HSE06 hybrid DFT gives Ca$_4$H$_7$F (space group No. 215) a theoretical band gap of 2.17 eV.
rev-vdW-DF2 gives Ba2CuO4 (space group I4/mmm) a theoretical band gap of 0.00 eV.
HSE06 hybrid DFT predicts that Sc$_3$Pd$_2$(110) (space group No. 123) (9.2 Å thick layer) has a theoretical band gap of 0.00 eV.
DFT (PBEsol) gives the (11-20) surface of NaZrS2 (space group R-3m) (5.4 Å film) a theoretical band gap of 0.00 eV.
DFT-LDA predicts that CsKS(100) (space group No. 129) (15.1 Å thick layer) has a theoretical band gap of 1.70 eV.
HSE12 predicts that BeZnTe$_2$(010) (space group No. 33) (8.2 Å thick layer) has a theoretical band gap of 3.36 eV.
r2SCAN meta-GGA predicts that BaCaSn(001) (space group No. 62) (9.6 Å thick layer) has a theoretical band gap of 0.52 eV.
HSE06 hybrid DFT gives SrAg$_2$GaS$_4$ (space group No. 121) a theoretical band gap of 0.00 eV.
r2SCAN+D3(BJ)-ATM gives ZrV$_2$Ga$_4$(101) (space group No. 139) (8.0 Å thick layer) a theoretical band gap of 0.00 eV.
HSE06 hybrid DFT gives CdZn$_4$S$_4$Se (space group No. 119) a theoretical band gap of 2.65 eV.
HISS+SOC gives Cs$_2$SiH$_6$(11-20) (space group No. 164) (5.7 Å thick layer) a theoretical band gap of 2.90 eV.
Experiment gives NbSe2 (P63/mmc) a band gap of 0 eV (a metal, no gap). r2SCAN+D3(BJ)-ATM gives NbSe$_2$ (space group No. 8) a theoretical band gap of 0.00 eV.
DFT (PBEsol) predicts that V$_2$GaC (space group No. 160) has a theoretical band gap of 0.00 eV.
HSE06 hybrid DFT gives NbWPd$_2$Si$_2$(010) (space group No. 11) (7.4 Å thick layer) a theoretical band gap of 0.00 eV.
HSE06 hybrid DFT gives Mn$_2$Fe$_3$Pd$_3$Ni$_2$(110) (space group No. 99) (3.8 Å thick layer) (remark: not the ground state) a theoretical band gap of 0.00 eV.
MGGAC predicts that a film, in (110) orientation, of LaYInGa (~8 Å thick, outermost In replaced by Sn) has a theoretical band gap of 0.00 eV.